First-principles data

At the r²SCAN level, Ag5H2F12 (C2/m) (remark: the magnetic order is undecided) shows a largest atomic moment of 0.53 μB.

At the r2SCAN+rVV10 level, TlSbO3 (I4132) shows a magnetic moment of 0.00 μB per atom.

At the GGA-PBEsol level, MnNiGe (F-43m) shows a largest atomic moment of 2.87 μB, a magnetisation of 0.85 T, a size of the spin polarisation at Fermi level of 99 % and a lead of parallel spins over the best other order of 198 meV per magnetic atom.

At the HSE level, La2MgTiO6 (I4/m) shows a theoretical least direct gap of 4.92 eV, a density of 6.18 g/cm³ and an energy above competing phases of 16 meV/atom.

According to r²SCAN, GaLa2Ge2 (Immm) has a largest atomic moment of 0.05 μB, a magnetisation of 0.03 T, a size of the spin polarisation at Fermi level of 20 % and a lead of parallel spins over the best other order of 1 meV per magnetic atom.

At the r2SCAN+rVV10 level, CaSrBrClF2 (P4mm) shows a volume of 19.2 Å³ per atom.

Measurements on TiTe2 (P-3m1) find a density of 6.28 g/cm³ and a cohesive energy of 3.84 eV per atom (heats of formation). At the r2SCAN+rVV10 level, TiTe2 (R-3m) shows a density of 5.93 g/cm³, an energy above competing phases of 12 meV/atom, a cohesive energy of 4.13 eV/atom and a states at Fermi level of 0.40 per eV per atom.

According to r²SCAN, Ti2AgS4 (C2/c) has a volume of 19.0 Å³ per atom.

According to r²SCAN, ScYSi2O7 (C2) has a volume of 12.2 Å³ per atom.

According to r2SCANh, BaNd2ZnS5 (I4/mcm) has a density of 5.10 g/cm³ and an energy above competing phases of 16 meV/atom.

According to r2SCAN+rVV10, Sc3C2Cl (C2/m) has a magnetic moment of 0.00 μB per atom.

According to HSEsol, SnCu2Tl2S4 (C222) has a formation energy of -0.38 eV per atom.

Experimentally, TlSbS2 (P-1) has a volume of 26.66 Å³/atom (diffraction). According to r2SCAN+rVV10, weissbergite (thallium antimony sulfide) (P-1) has a volume of 26.7 Å³ per atom.

Experiment gives CsFeO2 (Pbca) an ordered moment of 3.9 μB (for Fe, neutron powder diffraction). At the r2SCAN+U level, CsFeO2 (I-42d) shows a largest atomic moment of 3.67 μB and a magnetisation of 0.00 T.

According to r²SCAN, Hf3B8 (Fmmm) has a magnetic moment of 0.00 μB per atom.

According to r²SCAN, Ti2Th2Ca3N6 (I4/mmm) has a formation energy of -1.36 eV per atom.